When Al3GaN4 [Pm-3m] (at 16 GPa) is calculated with GW (G0W0@PBE), the calculated band gap is 3.9 eV. In the lab, Al3GaN4 (alloy, P63mc) shows a band gap of 5.2 eV (film, doped, 295 K, photoluminescence).
We ran GGA-PBE on TiTaAlC [P-6m2] and found that its formation energy from the elements is -0.7 eV/atom.
We ran GGA-PBEsol on Nb6GaAl [Pm-3] and found that its formation energy from the elements is -0.2 eV/atom.
We ran GFN1-xTB (tight binding) on a two-dimensional crystal of PtZrSSe3 (isotropic in-plane strain of -1.5%) and found that its total energy per atom referenced to zero strain is 3.024 meV/atom and its mean in-plane 2D stress (positive = tensile) is -0.870 N/m.
When HfZrN2 [P-3m1] is calculated with PET-OMAD-S (machine-learned potential), the mean atomic volume is 12 Å³ per atom.
When Si3C2Ge [P6_3mc] is calculated with GGA-PBE, the mean atomic volume is 13 Å³ per atom.
When AuInSn [Cm] is calculated with LDA, the near-Fermi-level density of states (DOS, window half-width ≈ 0.2 eV) is 0.325 states/eV per atom.
When LiCd3 [P6_3/mmc] is calculated with r²SCAN (remark: doubtful), the near-Fermi-level density of states (DOS, window half-width ≈ 0.2 eV) is 0.272 states/eV per atom.
When a sheet of MoReS2Se2 (+1.5% uniaxial strain in its plane, at right angles to a shortest lattice vector) is calculated with GGA-PBEsol, the length of lattice vector a is 3.131 Å, the b-axis lattice constant is 5.632 Å, the nearest-neighbor distance averaged over all atoms is 2.422 Å, the geometric thickness (center to center of the outermost atoms) is 3.418 Å, the shortest S–X distance (X in the first shell) is 2.361 Å and the longest S bond length in the first coordination shell is 2.459 Å.
When zinc silicon nitride [P-6m2] is calculated with r²SCAN+rVV10, the mean atomic volume is 11 Å³ per atom.
When B2 HfCo is calculated with CHGNet 0.3.0 (machine-learned potential) (remark: not the ground state), the bulk modulus is 140 GPa.
We ran LDA on CuZn2InSe4 [I-42m] (at 1.5 GPa) (remark: doubtful: the gap is so narrow that the bands may be crossed or inverted) and found that its calculated lowest direct bandgap is 0.094 eV.
When arsenopyrite iron arsenic sulfide (under +2.25% shear between [100] and [010]) is calculated with WC, the calculated lowest direct bandgap is 0.896 eV. As measured, unstrained FeAsS (P21/c) has a band gap of 0.78 eV.
We ran GGA-PBEsol on ilmenite CdSnO3 [R-3] (remark: doubtful: it includes the strain energy of another functional's geometry) and found that its formation energy from the elements is -1.5 eV/atom.
When Sn2SSe [Pmm2] (ε_[001] = +1.5%, uniaxial) is calculated with SevenNet-0 (machine-learned potential), the total energy per atom referenced to zero strain is 0.259 meV/atom and the tension-positive uniaxial stress is 0.194 GPa.
When CuGe3Te4 [Cmmm] (at 4 GPa) is calculated with WC, the near-Fermi-level density of states (DOS, window half-width ≈ 0.2 eV) is 0.379 states/eV per atom.
We ran GGA-PBE on molybdenum mononitride [P6_3/mmc] and found that its length of lattice vector a is 2.860 Å, its unit cell dimension c is 11.41 Å, its calculated density is 9.035 g/cm^3, its nearest-neighbor distance averaged over all atoms is 2.166 Å, its shortest Mo–X distance (X in the first shell) is 2.150 Å and its longest Mo bond length in the first coordination shell is 2.215 Å. Experimentally, MoN (hexagonal) has a density of 9.2 g/cm³ (298 K).
We ran rev-vdW-DF2 on Al6Se5S [Cm] (remark: doubtful) and found that its CBM effective mass is 0.43 m_e.
When Zr3N2O3 [Cmcm] (external pressure of 6 GPa) is calculated with TPSS, the calculated lowest direct bandgap is 3.083 eV.
We ran revPBE on cubic perovskite barium titanate ((001) biaxial strain, ε = -0.8%) and found that its mean atomic volume is 13 Å³ per atom. Experiment gives unstrained BaTiO3 (Pm-3m) a volume of 12.87 Å³/atom (diffraction).
When GeCSi6 [R3] ((0001) biaxial strain, ε = -1%) is calculated with PET-OMat-S (machine-learned potential), the total energy per atom referenced to zero strain is 1.856 meV/atom and the average of the two in-plane principal stresses (tension taken as positive) is -1.768 GPa.
When In3GaAs4 [R3m] (+3.6% uniaxial strain along [0001], other dimensions held) is calculated with GGA-PBE, the total energy per atom referenced to zero strain is 10.70 meV/atom and the tension-positive uniaxial stress is 3.305 GPa.
We ran GGA-PBE on a two-dimensional crystal of HfTaSe4 and found that its work function is 4.9 eV.
We ran r²SCAN on TaNbP2 [P-6m2] and found that its mean atomic volume is 16 Å³ per atom.